r²SCAN run on barium nickelate (BaNiO3) in No. 186, uniaxial strain ∥ [11-20]: +3% (remark: doubtful) finished: volume per atom = 13.4 Å3/atom; vs experiment: unstrained BaNiO3 (P63mc): volume 13.20 Å³/atom (diffraction)
HSE run on CdPbF6 in No. 148, +1.5% biaxial strain parallel to (0001) (remark: doubtful: it relaxed to a cell whose proportions differ from the given one's by over 8%) finished: volume per atom = 18.2 Å3/atom
MS2 run on KGaPH in No. 156 finished: volume per atom = 20.2 Å3/atom
DFT-LDA run on YVS4 in No. 2, at a pressure of 2 GPa finished: volume per atom = 20.9 Å3/atom
DFT-LDA run on smithsonite (zinc carbonate), at a pressure of 3 GPa finished: volume per atom = 8.8 Å3/atom; vs experiment: ZnCO3 (R-3c) at ambient pressure: volume 9.39 Å³/atom (diffraction)
HSE run on CdMg3Te4 in No. 25 finished: volume per atom = 34.1 Å3/atom
PET-OMat-S (machine-learned potential) run on ZrWB4 in No. 71 finished: volume per atom = 9.5 Å3/atom
r²SCAN+D3(BJ)-ATM run on YRuRh2C in P4/mmm finished: volume per atom = 14.2 Å3/atom
r²SCAN50 run on Ga2CO in No. 166 finished: volume per atom = 10.5 Å3/atom
r²SCAN run on In3GaO6 in No. 146 finished: volume per atom = 11.9 Å3/atom
r²SCAN run on SrPbCu2P2 in P-3m1 finished: volume per atom = 20.3 Å3/atom
PET-OMAD-S (machine-learned potential) run on LaPdPb in P63mc finished: volume per atom = 25.0 Å3/atom
vdW-DF3-opt2 run on ZrTe2 in R-3m, +1.2% uniaxial strain along [11-20] finished: volume per atom = 31.2 Å3/atom
DFT-LDA run on AuAg in No. 166 finished: volume per atom = 16.4 Å3/atom
mBEEF run on Ba2SrAu3O6 in C2/m finished: volume per atom = 22.6 Å3/atom
GGA-PBEsol run on Au2Al in C2/m finished: volume per atom = 16.6 Å3/atom
HISS run on MgCuCd2Se4 in No. 121 finished: volume per atom = 25.7 Å3/atom
vdW-DF3-opt2 run on Ba2NiCd in No. 160 finished: volume per atom = 37.3 Å3/atom
GGA-PBEsol run on Ga2B2As2PSb in No. 3 finished: volume per atom = 18.3 Å3/atom
rVV10 run on 3R-niobium disulfide in No. 160, +0.5% biaxial strain parallel to (0001) finished: volume per atom = 20.2 Å3/atom
DFT-LDA run on TiFe2Pb in Fm-3m finished: volume per atom = 13.4 Å3/atom
SevenNet-0 (machine-learned potential) run on SrCaLaTaO6 in Cm finished: volume per atom = 15.0 Å3/atom
r²SCAN+rVV10 run on W3MoSe8 in No. 187 finished: volume per atom = 20.7 Å3/atom
WC run on TaNiSi in No. 216, at a pressure of 5 GPa finished: volume per atom = 14.5 Å3/atom
r²SCAN run on YScB4 in No. 47, 1:1 superlattice finished: volume per atom = 11.1 Å3/atom
PET-MAD-S 1.6+D3(BJ) (machine-learned potential) run on ZrSnPtS6 in No. 156 finished: volume per atom = 21.2 Å3/atom
r²SCAN run on SrMgHgN2 in No. 107 finished: volume per atom = 17.4 Å3/atom
SCAN+rVV10 run on CsLaO2 in No. 194 finished: volume per atom = 20.8 Å3/atom
r²SCAN run on LaNiBi2 in P4/nmm finished: volume per atom = 26.3 Å3/atom
MACE-MPA-0 (machine-learned potential) run on CsFeF6 in No. 166 (remark: doubtful: it relaxed to a cell whose proportions differ from the given one's by over 8%) finished: volume per atom = 19.6 Å3/atom
PET-MAD-S 1.6+D3(BJ) (machine-learned potential) run on ZrSSe in No. 156, +3% biaxial strain parallel to (0001) finished: volume per atom = 25.2 Å3/atom
PET-MAD-S 1.6 (machine-learned potential) run on CsRbV2As4 in No. 216 finished: volume per atom = 36.2 Å3/atom